gallium(III) arsenide, biaxial ε∥ = -2.4%, (001) plane
functional: PBE+D2
volume: 21.7 Å³ per atom
measured: unstrained GaAs (F-43m): volume = 22.59 Å³/atom (diffraction)

Ga₄P₃Bi (space group No. 115)
functional: SevenNet-l3i5 (machine-learned potential)
volume: 23.6 Å³ per atom

chalcopyrite CuGaSe2 (space group I-42d)
functional: PBE
volume: 23.4 Å³ per atom
measured: volume = 21.76 Å³/atom (293 K, diffraction)

ordered Cd₀.₂Zn₀.₈Se₀.₆Te₀.₄ (space group No. 160)
functional: PBEsol
volume: 25.7 Å³ per atom

LaYIn₂O₆ (space group No. 156)
functional: PBEsol
volume: 13.4 Å³ per atom

yttrium tantalate (space group No. 115)
functional: MACE-MPA-0+D3(BJ) (machine-learned potential)
volume: 11.4 Å³ per atom
measured: YTaO4 (P2/c): volume = 12.22 Å³/atom (diffraction)

ordered In₀.₂Ga₀.₄Al₀.₄As (space group No. 119), biaxial ε∥ = +1%, (001) plane
functional: GFN1-xTB (tight binding)
volume: 23.5 Å³ per atom

famatinite-type Cu₃AsSe₄
functional: vdW-DF-C09
volume: 22.1 Å³ per atom

Ba₂GaTaN₄ (space group No. 99)
functional: PBEsol
volume: 16.3 Å³ per atom

LiNbS₃ (space group No. 161), biaxial ε∥ = -1.5%, (0001) plane
functional: r2SCAN
volume: 19.2 Å³ per atom

TaVO₅ (space group No. 107)
functional: PET-OMAD-S (machine-learned potential)
volume: 16.9 Å³ per atom
measured: TaVO5 (Pnma): volume = 16.19 Å³/atom (diffraction)

RbK₂CrF₆ (space group No. 225)
functional: PBE+U
volume: 19.1 Å³ per atom